Calculated properties

PBE gives TiCoGe (space group P6̄2m) (+2.4% biaxial strain in the (11-20) plane, other dimensions held) a net magnetic moment μ of 0.09 μ_B/atom. r²SCAN gives GaAlPSb (space group Pmm2) (remark: without LO-TO splitting) a highest phonon wavenumber at q = 0 (without LO–TO splitting) of 397 cm-1. PBE gives MnCoPd (space group I4mm) a mass density of 9.133 g/cm³, an average nearest-neighbor distance of 2.527 Å, an a of 2.927 Å, a c-axis lattice parameter of 9.347 Å and an average of the 4 shortest interatomic distances from the Mn site of 2.462 Å. AM05 gives SrCu2S2 (space group I4/mmm) an average electron effective mass of 0.26 m0. PW91 predicts that GeWO₅ (space group I4mm) has a calculated energy gap of 1.70 eV. HSE06@PBE gives CsSrBr₃ (space group Pnma) a calculated smallest valence-to-conduction band gap at the same k-point of 5.482 eV. HSE06@PBE gives Pb2Nb2O7 (space group Fd-3m) (-2.4% biaxial strain in the (001) plane) a calculated energy gap of 2.38 eV. PET-OMat-S (machine-learned potential) predicts that IrNi₂Cu₂Al₅ (space group Cm) has a Hill shear modulus of 68.17 GPa, a modulus of elasticity (Hill average) of 176.0 GPa, a Voigt-Reuss-Hill Poisson ratio ν_VRH of 0.291, a polycrystalline longitudinal elastic wave velocity v_l of 5.803 km s⁻¹, a transverse sound velocity v_t of the polycrystalline aggregate of 3.153 km s⁻¹ and a Debye temperature Θ_D from the average sound velocity of 436.2 K. LDA gives TiGeSi₂N₄O₂ (space group P1) (+1% uniaxial strain along [010]) a hole conductivity effective mass (directional harmonic mean) of 2.525 m0. r²SCAN gives YScAl₄N₆ (space group Cm) a smallest first-neighbour distance of scandium of 2.135 Å and a d_max from Sc to its first coordination shell of 2.235 Å. HSEsol predicts that W₂MoSi₆ (space group C222) (-1.2% biaxial strain in the (010) plane) has a calculated smallest valence-to-conduction band gap at the same k-point of 0.929 eV. PBE predicts that a sheet of TiS2 has an electron affinity χ of 5.72 eV. r²SCAN predicts that LiV₃O₂F₆ (space group P2₁/c) has a net magnetic moment μ of 0.50 μ_B/atom. PBE predicts that MoCSi (space group I4mm) (+0.8% biaxial strain in the (001) plane) has a mean density of states in a window of roughly ±0.2 eV centred on E_F of 0.525 states/eV per atom, a Fermi velocity averaged over the Fermi surface of 4.252 10⁵ m/s, a strain energy E_s of 1.500 meV atom⁻¹ and a ⟨σ_∥⟩ (tension positive) of 2.275 GPa. HSE06@PBE gives LaYO₃ (space group P3̄m1) a calculated smallest valence-to-conduction band gap at the same k-point of 5.684 eV. rigid-ion Morse (force field) predicts that θ-Al2O3 (space group C2/m) (-0.5% uniaxial strain along [010]) has a volume of 8.9 Å³ per atom. Experiment gives unstrained Al2O3 (C2/m) a volume of 9.37 Å³/atom (diffraction). PBEsol gives ordered Zr₀.₅Ti₀.₅Si₀.₅Ge₀.₅ (space group Pmm2) (-3% uniaxial strain along [100]) a volume of 16.4 Å³ per atom. PET-OMat-S+D3(BJ) (machine-learned potential) gives Al₆TeO₁₂ (space group R3̄) a Hill shear modulus of 114.3 GPa, a modulus of elasticity (Hill average) of 292.1 GPa, a second-order elastic constant C11 of 373.7 GPa, a second-order elastic constant C12 of 133.1 GPa, a second-order elastic constant C13 of 156.9 GPa and a second-order elastic constant C33 of 329.3 GPa. AM05 predicts that BaTiTe3 (space group P63/mmc) (remark: doubtful: it includes the strain energy of another functional's geometry) has a ΔH_f of -1.05 eV/atom. PBEsol gives CaSrZrSnO₆ (space group F4̄3m) a ΔH_f of -2.80 eV/atom. PBEsol gives IrCu₂ (space group I4/mmm) an incompressibility of 223 GPa. PBEsol predicts that ordered Mg₀.₁₂₅Hg₀.₁₂₅Zn₀.₇₅S (space group P3m1) has a mass density of 4.458 g/cm³, an average nearest-neighbor distance of 2.344 Å, an a of 3.846 Å, a c-axis lattice parameter of 25.41 Å and an average of the 4 shortest interatomic distances from the Mg site of 2.406 Å. LDA predicts that ordered Sc₀.₅In₀.₅N (space group R3̄m) (remark: without LO-TO splitting) has a highest phonon wavenumber at q = 0 (without LO–TO splitting) of 596 cm-1. SevenNet-0 (machine-learned potential) gives ordered Cd₀.₈Zn₀.₂O (space group R3̄m) a lowest zone-center optical phonon frequency (negative if imaginary) of 51.46 cm-1. PBEsol gives Ba₆AgIn (space group P6̄m2) (remark: doubtful) a c-axis lattice parameter of 5.952 Å, an average nearest-neighbor distance of 3.677 Å and a smallest first-neighbour distance of indium of 3.669 Å. PBE0@PBE gives K₆Si₂O₇ (space group P2₁/c) (at 16 GPa) a calculated energy gap of 7.42 eV. PBEsol+D3(BJ) gives zinc-blende InP (space group F4̄3m) a birefringence Δn (n_e − n_o) of 0.000. PBE gives MgY₂GeS₆ (space group P6̄m2) a ΔH_f of -1.22 eV/atom. PBE predicts that TiO₂ (space group P4₂/nmc) (on the lattice of ZrO2) has a calculated smallest valence-to-conduction band gap at the same k-point of 2.000 eV. As measured, unstrained TiO2 (anatase, I41/amd) has a smallest direct gap of 3.98 eV (experiment quoted from earlier work). PBE+D3 predicts that ordered In₀.₇₅Ga₀.₂₅Se (space group P3m1) (+1% biaxial strain in the (11-20) plane, other dimensions held) has a calculated smallest valence-to-conduction band gap at the same k-point of 0.305 eV. PBE gives ReWS₄ (space group P6̄m2) (on the lattice of TaWS4) a mean density of states in a window of roughly ±0.2 eV centred on E_F of 0.434 states/eV per atom, a spin polarisation near the Fermi level of 24.67 % and a maximum site-projected spin moment of 0.524 μ_B. MS2 gives Fe₃Sn (space group Fm3̄m) a mean density of states in a window of roughly ±0.2 eV centred on E_F of 0.853 states/eV per atom, a Fermi velocity averaged over the Fermi surface of 3.311 10⁵ m/s, a spin polarisation near the Fermi level of -48.57 % and a maximum site-projected spin moment of 2.558 μ_B. Measurements on Fe3Sn (P63/mmc) find an ordered moment of 2.2 μB (for Fe, saturation magnetisation).